DFT results

When Al$_{2}$Se$_{3}$ in I4$_{1}$md is calculated with BLYP, the effective mass of electrons is 0.28 m_e. When Na$_{8}$Ba$_{2}$Bi$_{3}$Sb in Pm is calculated with DFT (PBEsol), the formation energy per atom is -0.56 eV/atom. We ran vdW-DF on N$_{3}$Cl in Cmc2$_{1}$ (remark: doubtful) and found that its directionally averaged hole effective mass (harmonic mean) is 6.668 m_e. We ran DFT (PBEsol) on Ba$_{2}$SeH$_{2}$ in I4/mmm (ε_[100] = +1.6%, uniaxial) and found that its mean atomic volume is 23.4 Å³/atom. When LiNb$_{13}$O$_{33}$ in C2/m ([100]–[010] shear strain: +0.75%) is calculated with PET-OMat-S+D3(BJ) (machine-learned potential), the σ$_{shear}$ is 0.102 GPa. When LiVOsSn in F-43m is calculated with DFT (PBEsol), the formation energy per atom is -0.18 eV/atom. We ran PET-MAD-S 1.6 (machine-learned potential) on PbTe in Pm-3m (external pressure of 4.5 GPa) and found that its mean atomic volume is 29.0 Å³/atom. When PbTe (Fm-3m) at ambient pressure is measured, the volume is 33.61 Å³/atom (298 K, diffraction). We ran DFT (PBEsol) on Ti$_{3}$Re$_{8}$Al in P3m1 (+3% (0001) biaxial strain) and found that its mean atomic volume is 16.3 Å³/atom. When C6HBr2N3O6 in C2 (at 4.5 GPa) is calculated with HSE06+D3(BJ), the computed minimum direct band gap is 3.259 eV. When S in P-1 (external pressure of 1 GPa) is calculated with r2SCAN+D3(BJ), the mean atomic volume is 24.3 Å³/atom. Experimentally, S (Fddd) at ambient pressure has a volume of 25.76 Å³/atom (298 K, diffraction). When TaVGe in Imma is calculated with PET-OMat-S (machine-learned potential), the compression modulus is 186 GPa. We ran DFT (r2SCAN) on Mn4Fe2InGa in Pmmm (on the lattice of Mn4Fe2AlGa) and found that its electronic density of states near the Fermi level (within about 0.2 eV) is 0.580 states/eV per atom, its spin polarisation near the Fermi level is 47.14 % and its largest local spin magnetic moment μ$_{spin}$ is 2.768 μB. We ran DFT (PBEsol) on NaLaRuH$_{6}$ in F-43m and found that its directionally averaged hole effective mass (harmonic mean) is 2.798 m_e, its arithmetic mean of the Voigt and Reuss shear moduli is 36.05 GPa, its Young's modulus E in the Hill approximation is 90.80 GPa, its elastic stiffness coefficient c$_{11}$ is 114.3 GPa and its elastic stiffness coefficient c$_{12}$ is 37.13 GPa. We ran G0W0+BSE on C$_{4}$H$_{8}$N$_{2}$O$_{3}$ in P2$_{1}$ (external pressure of 3 GPa) and found that its binding energy E$_{b}$ of the lowest-energy direct exciton is 2.745 eV, its energy of the first bright exciton is 6.598 eV and its refractive index at 589 nm including excitonic effects is 1.650. We ran MS0 on W$_{2}$MoVTe$_{8}$ in P3m1 (+0.75% (0001) biaxial strain) (remark: doubtful: the gap is so narrow that the bands may be crossed or inverted) and found that its computed band gap is 0.13 eV. When Ga4NP2As in P3m1 is calculated with MACE-MPA-0 (machine-learned potential), the mean atomic volume is 19.3 Å³/atom. When CrRuFeGa in F-43m is calculated with SCAN, the formation energy per atom is -0.03 eV/atom. When SrZrSb2 in R-3m (on the lattice of SrTiSb2) is calculated with hybrid DFT (HSE06), the electronic density of states near the Fermi level (within about 0.2 eV) is 0.160 states/eV per atom and the Fermi-surface average of v$_{F}$ is 7.188 10⁵ m/s. We ran DFT (r2SCAN) on Pb$_{5}$HgSe$_{3}$Te$_{3}$ in P3m1 and found that its formation energy per atom is -0.48 eV/atom. When NaB6C in Amm2 (+2% biaxial strain in the (001) plane) is calculated with DFT (r2SCAN) (remark: doubtful), the directionally averaged hole effective mass (harmonic mean) is 0.564 m_e. We ran hybrid DFT (HSE06) on Y$_{3}$NiZn$_{2}$Al$_{3}$ in P-62m (ε_[0001] = +2%, uniaxial) and found that its electronic density of states near the Fermi level (within about 0.2 eV) is 0.405 states/eV per atom. We ran hybrid DFT (HSE06) on La$_{2}$Sc$_{4}$As$_{2}$S in Cm (-1.6% (001) biaxial strain) and found that its computed band gap is 0.00 eV. When SnPbSeTe in P4/nmm (-0.75% biaxial strain in the (001) plane) is calculated with r2SCAN+rVV10, the mean atomic volume is 30.0 Å³/atom. We ran DFT (r2SCAN) on Co$_{3}$CuSe$_{4}$S$_{4}$ in C2/m and found that its computed band gap is 0.00 eV.